| crystal | symmetry | system | experiment | functional | remark | computed band gap [eV] |
|---|---|---|---|---|---|---|
| AlTi₄N₃ MAX phase | - | (101̄0) biaxial strain, ε = +2% | unstrained AlTi4N3 (P63/mmc): band gap = 0 eV (a metal, no gap) | HSE12s | - | 0.0 |
| Ga8Se5S3 | P3m1 | +1% biaxial strain in the (0001) plane | - | rev-vdW-DF2 | - | 0.7 |
| trigonal Mg₃Be₃SeTe₅ | P3m1 | - | - | HSEsol | - | 2.7 |
| monoclinic gallium antimonate (GaSbO₄) | C2/m | - | - | HSE06 | - | 3.2 |
| NbAs | I41md | +2.25% shear strain between [100] and [001] | unstrained NbAs (I41md): band gap = 0 eV (metallic, no gap) | HSE06 | - | 0.0 |
| L12 trinickel aluminide | - | uniaxially strained by +1.6% along [111] | unstrained Ni3Al (Cu3Au type, Pm-3m): band gap = 0 eV (a metal, no gap) | HSE06 | - | 0.0 |
| Sn2GePb | P-6m2 | -0.8% biaxial strain in the (10-10) plane | - | HSE06 | - | 0.0 |
| orthorhombic Hg₂Mg₂CsAs₃ | Pmmm | - | - | LDA | doubtful: the gap is so narrow that the bands may be crossed or inverted | 0.1 |
| trigonal ZrHf₂SeTe₅ | P3m1 | - | - | HSE06+D3(BJ) | - | 0.0 |
| monoclinic zirconium orthogermanate (ZrGeO₄) | Cm | lattice fixed to that of TiGeO₄ | - | optPBE-vdW | - | 3.3 |
| orthorhombic Br₃F | Cmc2₁ | - | - | GLLB-SC | - | 3.2 |
| tetragonal Sn₃GaMg₄Ba₂ | P4̄m2 | uniaxially strained by +1% along [001] | - | r2SCAN | - | 0.0 |
| Cs2UO2Br4 | C2/m | - | - | HSE06 | - | 3.4 |
| Pb4SnS4Te | I4mm | - | - | HSEsol | - | 0.8 |
| monoclinic BiAgRbCs | P2₁/m | - | - | HSE06 | - | 1.3 |
| orthorhombic IrBaK₂O₅ | Immm | (001) biaxial strain, ε = +0.5% | - | PBEsol | - | 0.0 |
| monoclinic C₅RuSe₅ | C2/c | pressure: 4 GPa | - | M08-SO | - | 3.5 |
| RuCoIr6 | P4/mmm | at 5 GPa | - | r2SCAN | - | 0.0 |
| Ta3TiMn8W4 | Pm-3m | - | - | rMS-RPBEl | - | 0.0 |
| rhombohedral CoCrF₆ | R3̄ | - | - | PBEsol | - | 0.0 |
| orthorhombic Al₄Rh₅Ti₃ | Pmm2 | - | - | OFR2 | - | 0.0 |
| hexagonal In₃ScC₃ | P6₃/mmc | lattice fixed to that of ScGa₃C₃ | - | r2SCAN | - | 0.9 |
| triclinic In₂AlSe₃ | P1 | uniaxially strained by +1.2% along [010] | - | sX-LDA | - | 1.4 |
| SrN6 | P21/m | - | - | SOGGA11-X | - | 7.0 |